With r²SCAN, we obtain for Sr2NiIrO6 (space group I4/m) a density of 7.19 g/cm³, an energy above competing phases of -32 meV/atom and a cohesive energy of 5.17 eV/atom.

With r²SCAN, we obtain for ordered CsIn₀.₅Ga₀.₅F₃ (space group Fm3̄m) a net magnetic moment of 0.00 μB/atom.

With r²SCAN, we obtain for NaLu2HF6 (space group C2/m) a formation energy of -3.59 eV/atom.

Calculations on barium titanium oxide (Ba₂Ti₂O₅) (space group P4/mmm) with r²SCAN yield a volume of 14.4 Å³/atom.

With r²SCAN, we obtain for Y₂ScB₄N (space group R3̄m) a shear modulus of 159 GPa and a Young's modulus of 366 GPa.

Calculations on Sc₃Ti(BO₃)₄ (space group R32) with GGA-PBE yield a volume of 10.3 Å³/atom.

In the lab, NbSi2 (P6422) shows a volume of 14.60 Å³/atom (diffraction). With r²SCAN, we obtain for C40 NbSi₂ a volume of 14.6 Å³/atom.

With HSE, we obtain for Li₂Mg₃GeSi (space group R3m) a calculated least direct gap of 1.13 eV, a density of 2.41 g/cm³ and an energy above competing phases of 6 meV/atom.

Calculations on Ta2CrCo3Sb3 (space group Imm2) with GGA-PBE yield a volume of 17.5 Å³/atom.

With r²SCAN+rVV10, we obtain for SiAs₂ (space group P3̄m1) a net magnetic moment of 0.00 μB/atom.

Experiment gives Li2CuW2O8 (P-1) a volume of 10.64 Å³/atom (diffraction). Calculations on lithium copper tungsten oxide (Li₂CuW₂O₈) (space group P1̄) with GGA-PBE yield a volume of 11.3 Å³/atom.

With r²SCAN, we obtain for YbThB₄C₄ (space group P4/m) a net magnetic moment of 0.00 μB/atom.